DFT results

| Crystal | Symmetry | System | Theory | Remark | Result | experiment |
|---|---|---|---|---|---|---|
| Na₃LiWO₅ | P-1 | neutral tungsten on the sodium site (WNa) (site 2 of 3), 40-atom cell | HSE06 | - | average displacement of first-nearest-neighbor atoms away from the defect site -0.258 Å; largest displacement magnitude among host-lattice atoms 0.446 Å | - |
| La₂Ru₂Ga₂C | C2/m | (010) slab, 10.6 Å film | r2SCAN+SOC | - | work function Φ 3.5 eV | - |
| ZrSSe | Pmn21 | sheet, 3 layers | r2SCAN+D3(BJ)-ATM | - | average electron effective mass 0.72 m_0 | - |
| CoNi₂Cu₂Al₅ | P4mm | (110) slab, 6.1 Å film | r2SCAN | - | surface formation energy 1.6 J/m2 | - |
| In₇GaSe₅S₃ | Pm | - | rVV10 | - | lowest optical phonon frequency at Γ (imaginary shown as negative) 33.52 cm^-1 | - |
| YZr3Al8 | R3m | neutral B interstitial, 36-atom cell | r2SCAN | - | average DOS within approximately ±0.4 eV of the Fermi level 0.396 states/eV per atom | - |
| Be₂Zn₃SSe₄ | I-4m2 | (100) slab, 3.8 Å film | HSE06 | - | calculated Eg^dir 3.554 eV | - |
| K4RuN6O12 | R-3 | neutral K vacancy (site 1 of 2), 46-atom cell | PBEsol | doubtful | M_tot per cell 0.324 Bohr magnetons; largest on-site spin moment 0.188 Bohr magnetons | - |
| Ni₆GeTe₂ | I4mm | (100) slab, 7.4 Å film | HSE06 | - | work function Φ 4.6 eV | - |
| Sn2TiO4 | P42/mbc | Na substituting for Sn, 1 in 8 | r2SCAN | - | lattice constant c 5.962 Å; ⟨dNN⟩ (dopant site, 3-fold coordination) 2.256 Å; ΔV/V (per-atom volumes) -2.889 % | - |
| TiV₂WN₂ | Imm2 | - | r2SCAN | - | volume 11 Å³ per atom | - |
| NaO (sodium peroxide) | C2/m | - | PBEsol | - | volume 14 Å³ per atom | NaO (P-62m): volume 12.48 Å³/atom (diffraction) |
| Ag2ClBr | Fmm2 | (010) surface, 5.9 Å film | PBEsol+D3(BJ) | - | E_vac − E_VBM 6.0 eV | - |
| KNbO₃ (potassium niobium oxide) | Pm | zirconium on the potassium site (ZrK), 1 in 6 | r2SCAN-L | doubtful: it includes the strain energy of another functional's geometry | substitutional energy 0.2 eV | - |
| anti-NiAs-type niobium mononitride | - | - | LDA | - | average DOS within approximately ±0.4 eV of the Fermi level 0.221 states/eV per atom | - |
| V₂S | P4/nmm | - | MS-PBEl | - | average DOS within approximately ±0.4 eV of the Fermi level 0.676 states/eV per atom | - |